DFT results

PrAlC [Cmcm] by a learned potential, on a structure that the potential relaxed and DFT didn't -> volume by a learned potential, on a structure that it relaxed and DFT didn't 19.28 Å³ per atom, formation energy by a learned potential, on a structure that it relaxed and DFT didn't -0.201 eV per atom, energy above rivals by a learned potential, on a structure that it relaxed and DFT didn't 213 meV per atom
Sr3TiO5 [C2] by a learned potential, on a structure that the potential relaxed and DFT didn't -> volume by a learned potential, on a structure that it relaxed and DFT didn't 14.35 Å³ per atom, formation energy by a learned potential, on a structure that it relaxed and DFT didn't -3.293 eV per atom, energy above rivals by a learned potential, on a structure that it relaxed and DFT didn't 25 meV per atom
SrCrB2O5 [Pmma] by a learned potential, on a structure that the potential relaxed and DFT didn't -> volume by a learned potential, on a structure that it relaxed and DFT didn't 12.21 Å³ per atom, formation energy by a learned potential, on a structure that it relaxed and DFT didn't -2.692 eV per atom, energy above rivals by a learned potential, on a structure that it relaxed and DFT didn't 123 meV per atom
K2Nb2V2Si2O15 [P-3m1] by a learned potential, on a structure that the potential relaxed and DFT didn't -> volume by a learned potential, on a structure that it relaxed and DFT didn't 15.67 Å³ per atom, formation energy by a learned potential, on a structure that it relaxed and DFT didn't -2.669 eV per atom, energy above rivals by a learned potential, on a structure that it relaxed and DFT didn't 102 meV per atom
Cs2BeCrCl6 [P-1] by a learned potential, on a structure that the potential relaxed and DFT didn't -> volume by a learned potential, on a structure that it relaxed and DFT didn't 27.64 Å³ per atom, formation energy by a learned potential, on a structure that it relaxed and DFT didn't -1.919 eV per atom, energy above rivals by a learned potential, on a structure that it relaxed and DFT didn't 9 meV per atom
GaAlS2 [C2/c] by a learned potential, on a structure that the potential relaxed and DFT didn't -> volume by a learned potential, on a structure that it relaxed and DFT didn't 21.26 Å³ per atom, formation energy by a learned potential, on a structure that it relaxed and DFT didn't -0.923 eV per atom, energy above rivals by a learned potential, on a structure that it relaxed and DFT didn't 107 meV per atom
YSc2CNCl2 [P2/m] by a learned potential, on a structure that the potential relaxed and DFT didn't -> volume by a learned potential, on a structure that it relaxed and DFT didn't 16.99 Å³ per atom, formation energy by a learned potential, on a structure that it relaxed and DFT didn't -1.818 eV per atom, energy above rivals by a learned potential, on a structure that it relaxed and DFT didn't 100 meV per atom
Ni4Be3PbBi [P3m1] by a learned potential, on a structure that the potential relaxed and DFT didn't -> volume by a learned potential, on a structure that it relaxed and DFT didn't 13.66 Å³ per atom, formation energy by a learned potential, on a structure that it relaxed and DFT didn't -0.226 eV per atom, energy above rivals by a learned potential, on a structure that it relaxed and DFT didn't 88 meV per atom
LaSbAs [P4/nmm] by a learned potential, on a structure that the potential relaxed and DFT didn't -> volume by a learned potential, on a structure that it relaxed and DFT didn't 26.78 Å³ per atom, formation energy by a learned potential, on a structure that it relaxed and DFT didn't -1.018 eV per atom, energy above rivals by a learned potential, on a structure that it relaxed and DFT didn't 155 meV per atom
Li2Lu2FeO5 [C2/m] by a learned potential, on a structure that the potential relaxed and DFT didn't -> volume by a learned potential, on a structure that it relaxed and DFT didn't 10.93 Å³ per atom, formation energy by a learned potential, on a structure that it relaxed and DFT didn't -2.885 eV per atom, energy above rivals by a learned potential, on a structure that it relaxed and DFT didn't 82 meV per atom
Mg2NiRu3Sn2 [P-4m2] by a learned potential, on a structure that the potential relaxed and DFT didn't -> volume by a learned potential, on a structure that it relaxed and DFT didn't 15.09 Å³ per atom, formation energy by a learned potential, on a structure that it relaxed and DFT didn't -0.222 eV per atom, energy above rivals by a learned potential, on a structure that it relaxed and DFT didn't -8 meV per atom
MnSb2S4 [C2/m] by a learned potential, on a structure that the potential relaxed and DFT didn't -> volume by a learned potential, on a structure that it relaxed and DFT didn't 23.96 Å³ per atom, formation energy by a learned potential, on a structure that it relaxed and DFT didn't -0.469 eV per atom, energy above rivals by a learned potential, on a structure that it relaxed and DFT didn't 83 meV per atom [expt.: MnSb2S4 (Pnma): volume 22.45 Å³/atom (diffraction)]
K2FeAuI6 [P2_1/c] by a learned potential, on a structure that the potential relaxed and DFT didn't -> volume by a learned potential, on a structure that it relaxed and DFT didn't 36.22 Å³ per atom, formation energy by a learned potential, on a structure that it relaxed and DFT didn't -0.740 eV per atom, energy above rivals by a learned potential, on a structure that it relaxed and DFT didn't 79 meV per atom
K2Ti2As2O [C2/m] by a learned potential, on a structure that the potential relaxed and DFT didn't -> volume by a learned potential, on a structure that it relaxed and DFT didn't 23.24 Å³ per atom, formation energy by a learned potential, on a structure that it relaxed and DFT didn't -1.267 eV per atom, energy above rivals by a learned potential, on a structure that it relaxed and DFT didn't 69 meV per atom
LiCoSbO4 [C2/m] by a learned potential, on a structure that the potential relaxed and DFT didn't -> volume by a learned potential, on a structure that it relaxed and DFT didn't 11.70 Å³ per atom, formation energy by a learned potential, on a structure that it relaxed and DFT didn't -1.681 eV per atom, energy above rivals by a learned potential, on a structure that it relaxed and DFT didn't 88 meV per atom
Ba2Bi [I4/mmm] by a learned potential, on a structure that the potential relaxed and DFT didn't -> volume by a learned potential, on a structure that it relaxed and DFT didn't 47.94 Å³ per atom, formation energy by a learned potential, on a structure that it relaxed and DFT didn't -0.763 eV per atom, energy above rivals by a learned potential, on a structure that it relaxed and DFT didn't 190 meV per atom
Y4Si4As [Pmmm] by a learned potential, on a structure that the potential relaxed and DFT didn't -> volume by a learned potential, on a structure that it relaxed and DFT didn't 21.17 Å³ per atom, formation energy by a learned potential, on a structure that it relaxed and DFT didn't -0.952 eV per atom, energy above rivals by a learned potential, on a structure that it relaxed and DFT didn't 61 meV per atom
LiMnNiSi [F-43m] by a learned potential, on a structure that the potential relaxed and DFT didn't -> volume by a learned potential, on a structure that it relaxed and DFT didn't 11.78 Å³ per atom, formation energy by a learned potential, on a structure that it relaxed and DFT didn't -0.328 eV per atom, energy above rivals by a learned potential, on a structure that it relaxed and DFT didn't 57 meV per atom
Cu2WSiN4 [Pc] by a learned potential, on a structure that the potential relaxed and DFT didn't -> volume by a learned potential, on a structure that it relaxed and DFT didn't 11.19 Å³ per atom, formation energy by a learned potential, on a structure that it relaxed and DFT didn't -0.258 eV per atom, energy above rivals by a learned potential, on a structure that it relaxed and DFT didn't 250 meV per atom
Li6Dy4S9 [R3m] by a learned potential, on a structure that the potential relaxed and DFT didn't -> volume by a learned potential, on a structure that it relaxed and DFT didn't 19.49 Å³ per atom, formation energy by a learned potential, on a structure that it relaxed and DFT didn't -1.998 eV per atom, energy above rivals by a learned potential, on a structure that it relaxed and DFT didn't 37 meV per atom
Sc2RuSn [Fm-3m] by a learned potential, on a structure that the potential relaxed and DFT didn't -> volume by a learned potential, on a structure that it relaxed and DFT didn't 18.76 Å³ per atom, formation energy by a learned potential, on a structure that it relaxed and DFT didn't -0.572 eV per atom, energy above rivals by a learned potential, on a structure that it relaxed and DFT didn't 105 meV per atom
La3Te4 [C2/m] by a learned potential, on a structure that the potential relaxed and DFT didn't -> volume by a learned potential, on a structure that it relaxed and DFT didn't 37.10 Å³ per atom, formation energy by a learned potential, on a structure that it relaxed and DFT didn't -1.763 eV per atom, energy above rivals by a learned potential, on a structure that it relaxed and DFT didn't 67 meV per atom [expt.: La3Te4 (I-43d): volume 31.88 Å³/atom (diffraction)]
BaMgH2Te [Pnma] by a learned potential, on a structure that the potential relaxed and DFT didn't -> volume by a learned potential, on a structure that it relaxed and DFT didn't 22.34 Å³ per atom, formation energy by a learned potential, on a structure that it relaxed and DFT didn't -0.857 eV per atom, energy above rivals by a learned potential, on a structure that it relaxed and DFT didn't 137 meV per atom
Ag3WO3F3 [P2_1/m] by a learned potential, on a structure that the potential relaxed and DFT didn't -> volume by a learned potential, on a structure that it relaxed and DFT didn't 14.09 Å³ per atom, formation energy by a learned potential, on a structure that it relaxed and DFT didn't -1.486 eV per atom, energy above rivals by a learned potential, on a structure that it relaxed and DFT didn't 82 meV per atom